DFT results

crystal	space group	system	observed	theory	remark	result
SnGe₃Si₈	No. 156	neutral V_Si (site 5 of 8), 36-atom cell, from the pure elements	-	PW91	doubtful: it includes the strain energy of another functional's geometry	defect formation energy 2.23 eV
zinc-blende InP(110) surface	No. 216	6.2 Å film	surface energy = 0.86 J/m² (single crystal, (110) face, indentation bend fracture)	Vashishta (force field)	-	surface energy σ 0.60 J m⁻²
BaPd₂As₂	No. 123	-	-	GGA-PBEsol	-	density of states within about 0.4 eV of the Fermi energy 0.506 states/eV per atom
β-tin-type InSb	No. 119	-	InSb (zincblende, F-43m): formation enthalpy = -30.5 kJ/mol (300 K)	revPBE	doubtful: it includes the strain energy of another functional's geometry	ΔE_f 0.01 eV atom⁻¹
zinc-blende ZnS(110) surface	-	3.9 Å film	ionisation energy = 7.5 eV ((110) face, photoemission)	HSE06@PBE	-	ionisation energy 7.00 eV
B₆P	No. 166	Se_P, 1 in 4	-	GGA-PBEsol	doubtful	total spin moment per cell 0.220 μ_B; maximum local spin moment 0.061 μ_B
Zn₂SnGeS₆	No. 146	-	-	PET-MAD-S 1.6+D3(BJ) (machine-learned potential)	-	cell volume per atom 18.8 Å3/atom
CaGaGeH(112̄0) surface	No. 156	10.4 Å film	-	optB86b-vdW	-	ionisation energy 4.27 eV
Lu₂SO₂	No. 46	-	Lu2SO2 (P-3m1): optical gap = 4.48 eV (at an unstated temperature, by diffuse reflectance, on a powder)	r²SCAN+D3(BJ)	-	calculated electronic band gap 2.72 eV
Bi₂Sb₂Se₃Te₃	No. 8	-	-	r²SCAN+D3(BJ)-ATM	-	effective mass of electrons 0.17 m_e
HfZrS4	-	sheet	-	r²SCAN	-	unit-cell edge length a 3.665 Å; lattice parameter b 6.348 Å; z_max − z_min of the atomic positions 2.872 Å
CdZn₅Te₂SSe₃	No. 8	-	-	Stillinger-Weber (force field)	-	bulk modulus B 73 GPa
Sc₄InN₅(010) surface	No. 71	9.0 Å film	-	r²SCAN+rVV10	doubtful: it includes the strain energy of another functional's geometry	surface energy σ 1.48 J m⁻²
BiSbI₃Br₃	-	2D sheet	-	HSEsol	doubtful	ionisation energy 7.20 eV
TaW₂(001) surface	No. 69	6.8 Å film	-	GGA-PBEsol	-	E_vac − E_F 4.96 eV
InGaO₃	No. 155	-	-	RPBE	-	ΔE_f -1.58 eV atom⁻¹
HfZrC₂	No. 166	neutral V_Hf, 28-atom cell	-	GGA-PBEsol	-	density of states within about 0.4 eV of the Fermi energy 0.294 states/eV per atom
rock-salt TaC(110) surface	No. 225	4.7 Å film	TaC (phase not stated): mean surface energy = 1.29 J/m² (1373 K)	GGA-PBEsol	-	surface energy σ 3.78 J m⁻²
demicheleite-(Br) (BiSBr)	No. 62	Hf_Bi, 1 in 8	-	r²SCAN+D3(BJ)	-	energy of substitution -1.84 eV
hexagonal Ag2O	P-3m1	(11-20) surface, 7.7 Å film	-	GGA-PBEsol	-	surface energy σ 1.06 J m⁻²
BiSc2N3	Immm	(010) surface, 4.8 Å film	-	GGA-PBE	-	mean nearest-neighbour distance 2.140 Å; separation of the film's two opposite outermost atomic planes 2.723 Å; shortest interatomic contact 2.075 Å
Co₂NiSi₆(100) surface	No. 139	5.6 Å film	-	LDA	-	density of states within about 0.2 eV of the Fermi energy 0.513 states/eV per atom
KLaTiO4	P4/nmm	(100) surface, 3.8 Å film	-	HSE06	-	electron affinity (EA) 1.31 eV
MgZn₂Te₃	No. 25	neutral Znᵢ, 24-atom cell, from the pure elements	-	PBE+D3(BJ)	doubtful: it includes the strain energy of another functional's geometry	defect formation energy 1.62 eV